Calculated properties

TlHBr in Immm, #71 by r²SCAN => volume 32.5 Å³ per atom
Mn2YGeSi in I4mm, #107 by GGA-PBEsol => lattice constant a 3.864 Å, lattice constant c 10.44 Å, density 6.381 g/cm³, mean distance to the nearest neighbour 2.475 Å
LuBS3 in C2/m by GGA-PBEsol => volume 16.9 Å³ per atom
AlAu in P-3m1, 4 + 4 superlattice by CHGNet 0.3.0 (machine-learned potential) => volume 17.5 Å³ per atom
Zn6Cu2Ag2LuLa in Imm2, #44, (010) in-plane biaxial strain of +1.6%, no out-of-plane cell relaxation by SevenNet-l3i5 (machine-learned potential) => lowest optical phonon at the zone centre (negative if imaginary) 36.32 cm⁻¹
L12 Ru3Nb, -1% strain applied along the [001] axis by SCAN+rVV10 => density of states within about 0.2 eV of the Fermi level 0.989 states/eV per atom, mean Fermi velocity 5.255 10⁵ m/s, energy relative to the unstrained cell 1.555 meV/atom, uniaxial stress, positive in tension -3.387 GPa
Na3Fr2Br5 in C2/m, #12 by GGA-PBEsol (remark: doubtful) => hole mass (harmonic mean over directions) 1.350 m_e
Zr3Hg in Pm-3n by PET-OMAD-S (machine-learned potential) => volume 21.0 Å³ per atom; vs measured: volume = 21.48 Å³/atom (diffraction)
PtIr5 in Cmmm, #65, (001) in-plane biaxial strain of +2%, no out-of-plane cell relaxation by HSE (remark: without LO-TO splitting) => highest zone-center phonon 190 cm⁻¹
ordered Sn0.5Si0.5O2 in C2221, #20 by LAK (remark: doubtful) => hole mass (harmonic mean over directions) 3.975 m_e
Mg2WAu3 in P4/mmm by r²SCAN => volume 16.9 Å³ per atom
GaAl4N2As3 in I-4m2 by HSE => theoretical band gap 0.00 eV
AlSb (aluminum antimonide), [110]–[001] shear strain: +1.5% by r²SCAN (remark: without LO-TO splitting) => highest zone-center phonon 316 cm⁻¹; vs measured: unstrained AlSb (F-43m): highest zone-centre phonon = 319 cm⁻¹ (infrared reststrahlen reflectivity)
AlGa3PAs3 in R3m, #160, (11-20) in-plane biaxial strain of +2.4%, no out-of-plane cell relaxation by r²SCAN => lowest optical phonon at the zone centre (negative if imaginary) 54.47 cm⁻¹
La2Zn in C2/c, #15, at the lattice parameters of MgLa2 by HISS+SOC => theoretical band gap 0.00 eV
InAg2Pt in I-4m2, #119 by r²SCAN => density 12.52 g/cm³, mean distance to the nearest neighbour 2.855 Å, lattice constant a 4.323 Å, lattice constant c 7.458 Å, mean distance from the Ag site to its 12 nearest neighbours 2.922 Å
Ga2SbSe in R-3m, #166 by r²SCAN => bulk modulus 64 GPa
AlGa2PAs2 in P3m1, #156, pressure: 4 GPa by HSE => theoretical smallest direct gap 2.317 eV
BiSnCu2Au2 in I4mm, #107 by r²SCAN (remark: without LO-TO splitting) => highest zone-center phonon 181 cm⁻¹
Al3InP3As in Pmm2, #25 by r²SCAN => theoretical band gap 1.72 eV
GaMnF6 in R-3, #148 by WC => magnetic moment 0.50 μB per atom
CdI2-type hafnium disulfide by PET-OMAD-S+D3(BJ) (machine-learned potential) => lowest optical phonon at the zone centre (negative if imaginary) 154.6 cm⁻¹
AlAgGeS4 in I-4, #82 by r2SCAN+D3(BJ) => hole mass (harmonic mean over directions) 1.236 m_e
ordered InP0.5As0.5 in I-42d, #122 by PET-OMAD-S (machine-learned potential) => lowest optical phonon at the zone centre (negative if imaginary) 57.04 cm⁻¹, mean lattice thermal conductivity at 300 K 31.59 W/(m K), lattice thermal conductivity across the c axis at 300 K 31.59 W/(m K), lattice thermal conductivity along the c axis at 300 K 31.56 W/(m K), mean lattice thermal conductivity at 300 K with a single isotope of each element 31.67 W/(m K)